Computed values

Q: What does r²SCAN give for BaPd [No. 221]?
A: The energy of formation is -0.51 eV/atom.

Q: What does Boltzmann equation in PET-MAD, on a structure that the potential relaxed and DFT didn't give for LuAsO<sub>4</sub> [No. 141] (temperature: 300)?
A: The mean lattice thermal conductivity at 300 K by the Boltzmann equation in a learned potential is 9.48 W/(m K), the lattice thermal conductivity in its best direction at 300 K by the Boltzmann equation in a learned potential is 12.06 W/(m K), the lattice thermal conductivity in its worst direction at 300 K by the Boltzmann equation in a learned potential is 8.19 W/(m K), the ratio of the best direction's lattice thermal conductivity to the worst's at 300 K by the Boltzmann equation in a learned potential is 1.47, the mean lattice thermal conductivity with one isotope of each element at 300 K by the Boltzmann equation in a learned potential is 9.49 W/(m K) and the mean width of the phonons, as a share of their frequency, at 300 K by the Boltzmann equation in a learned potential is 1.4 %.

Task: estimate the r²SCAN result for Li<sub>2</sub>Ni<sub>3</sub>Si<sub>4</sub> [No. 164].
Answer: volume 13.2 Å³/atom

Task: estimate the HSE result for SrCuAs [No. 194].
Answer: calculated band gap 0.70 eV

Q: What does optB86b-vdW give for TaTe4 [P4/mcc]?
A: The volume is 29.5 Å³/atom.
As measured, TaTe4 (P4cc) has a volume of 28.89 Å³/atom (diffraction).

Task: estimate the r2SCAN+rVV10 result for CaHF [No. 216].
Answer: volume 13.2 Å³/atom

Task: estimate the r2SCAN+rVV10 result for ordered InTe<sub>0.25</sub>Se<sub>0.75</sub> [No. 156].
Answer: density 5.50 g/cm³, energy above competing phases 15 meV/atom and cohesive energy 3.23 eV/atom

Task: estimate the optB86b-vdW result for 2H-CdI<sub>2</sub>.
Answer: net moment 0.00 μB/atom

Q: What does RPBE give for the (001) surface of YRu2Si2 [I4/mmm]?
A: The adsorption energy of H by RPBE is -0.12 eV.

Q: What does r2SCAN+D4 give for MoP<sub>2</sub>Se<sub>2</sub> [No. 194]?
A: The mean electron mass is 0.40 m_e.

Task: estimate the r2SCAN+U result for Li<sub>2</sub>CoF<sub>4</sub> [No. 65].
Answer: calculated least direct gap 3.84 eV

Q: What does r2SCAN+rVV10 give for CsAuCl<sub>3</sub> [No. 140] (ISPIN = 1)?
A: The energy of formation is -1.31 eV/atom.